formula; system; expt.; functional; result
zircon lutetium orthovanadate; substitutional Na on the Lu site, 1 in 6; undoped LuVO4 (I41/amd): band gap 3.87 eV (luminescence excitation spectra); hybrid DFT (HSE06); "calculated largest gap near EF 3.414 eV; calculated E_gap (HOMO-LUMO) 0.360 eV; total spin moment ms of the cell 2 Bohr magnetons; highest spin magnetic moment among all atomic sites 0.430 Bohr magnetons"
antimony trisulfide; 2D form; -; HSE06@PBE; "calculated largest gap near EF 1.738 eV; calculated E_gap (HOMO-LUMO) 1.738 eV"